At the PET-MAD-S 1.6+D3(BJ) (machine-learned potential) level, monoclinic BiSb3S2Te4 (Cm) (-0.8% uniaxial strain along [100]) shows a V/N of 30.2 Å^3/atom.
According to EAM (force field), W (-3% biaxial strain in the (001) plane) has a V/N of 15.3 Å^3/atom. Experiment gives unstrained W (Im-3m) a volume of 15.85 Å³/atom (diffraction).
According to rev-vdW-DF2, monoclinic MoVTi2Se8 (P2/m) has a V/N of 20.6 Å^3/atom.
At the rev-vdW-DF2 level, CoVN2Cl2 (P-6m2) shows a V/N of 15.2 Å^3/atom.
At the SevenNet-l3i5 (machine-learned potential) level, tetragonal Th3Pb2 (P4/mbm) shows a V/N of 32.1 Å^3/atom.
At the GGA-PBE level, hexagonal FeCo9 (P-6m2) (at 1.5 GPa) shows a V/N of 10.8 Å^3/atom.
At the optB86b-vdW level, tetragonal Nb2RuCo (P4/mmm) (remark: not the ground state) shows a V/N of 15.1 Å^3/atom.
According to GGA-PBEsol, Zr3NbMo2N6 (Cm) (-0.5% biaxial strain in the (010) plane) has a V/N of 11.1 Å^3/atom.
At the GGA-PBEsol level, lonsdaleite (C) (P6_3/mmc) shows a V/N of 5.6 Å^3/atom. Experimentally, it has a volume of 5.56 Å³/atom (diffraction).
According to revTPSS, tetragonal Al2AsSb (P-4m2) has a V/N of 26.1 Å^3/atom.
At the rSCAN level, IrWO5 (Amm2) (-1.6% biaxial strain in the (001) plane) shows a V/N of 12.8 Å^3/atom.
At the RPBE level, alpha-quartz SiO2 (P3221) (-1% biaxial strain in the (0001) plane) shows a V/N of 13.7 Å^3/atom. When unstrained SiO2 (P3221) is measured, the volume is 12.55 Å³/atom (diffraction).
At the PET-OMat-S (machine-learned potential) level, trigonal Pb3SeTe2 (P-3m1) shows a V/N of 33.5 Å^3/atom.
At the GGA-PBEsol level, tetragonal Mn3PtN (P-4m2) shows a V/N of 11.3 Å^3/atom. When Mn3PtN (Pm-3m) is measured, the volume is 12.53 Å³/atom (diffraction).
According to r²SCAN, Ag has a V/N of 17.3 Å^3/atom. Measurements on it find a volume of 17.06 Å³/atom (diffraction).
At the DFT-LDA level, trigonal InGa3Te4 (P3m1) shows a V/N of 30.4 Å^3/atom.
According to GGA-PBEsol, rhombohedral NaNbO3 (R3c) has a V/N of 11.9 Å^3/atom. When it is measured, the volume is 11.93 Å³/atom (84 K, diffraction).
At the PET-OMat-S (machine-learned potential) level, Al shows a V/N of 16.4 Å^3/atom. In the lab, it shows a volume of 16.41 Å³/atom (diffraction).
According to MEAM (force field), trigonal MnNi4Co5 (P3m1) (-1.5% uniaxial strain along [1-100]) has a V/N of 11.1 Å^3/atom.
At the PET-OMat-S (machine-learned potential) level, rhombohedral Nb2W2Mo3 (R3m) shows a V/N of 17.1 Å^3/atom.
According to PET-OMat-S (machine-learned potential), monoclinic VPtTe4 (P2/m) has a V/N of 26.8 Å^3/atom.
According to GGA-PBEsol, Pt3Zn3Sb2 (Pmm2) has a V/N of 16.9 Å^3/atom.
At the PET-OMAD-S (machine-learned potential) level, orthorhombic Ca2AgSn (Amm2) shows a V/N of 27.0 Å^3/atom.
At the PET-MAD-S 1.6 (machine-learned potential) level, CoNiSi4 (P4/mmm) (-1% biaxial strain in the (001) plane) shows a V/N of 12.5 Å^3/atom.
According to r²SCAN, tetragonal InS (I4/mcm) (+1.5% uniaxial strain along [110]) has a V/N of 25.8 Å^3/atom. In the lab, unstrained InS (Pnnm) shows a volume of 23.29 Å³/atom (diffraction).
According to MACE-MPA-0 (machine-learned potential), rhombohedral Hf5C2N3 (R-3m) has a V/N of 11.9 Å^3/atom.
At the GGA-PBE level, tetragonal Cd5Se2Te3 (I-4m2) shows a V/N of 33.7 Å^3/atom.
According to PW91, monoclinic PtPd2NiSi4 (Pm) (-2.4% biaxial strain in the (001) plane) has a V/N of 14.3 Å^3/atom.
According to MACE-MPA-0 (machine-learned potential), tetragonal RbZn2AsSe (I-4m2) has a V/N of 30.4 Å^3/atom.
At the SevenNet-0 (machine-learned potential) level, tetragonal FeNi2Ge (P4/mmm) (-2% biaxial strain in the (001) plane) (remark: not the ground state) shows a V/N of 11.5 Å^3/atom.
At the SevenNet-0 (machine-learned potential) level, orthorhombic HfSiO4 (C222_1) shows a V/N of 21.5 Å^3/atom. As measured, HfSiO4 (I41/amd) has a volume of 10.73 Å³/atom (diffraction).
At the revTPSS level, L10 MgIn (+2% biaxial strain in the (110) plane) shows a V/N of 23.1 Å^3/atom. When unstrained MgIn (P4/mmm) is measured, the volume is 23.03 Å³/atom (diffraction).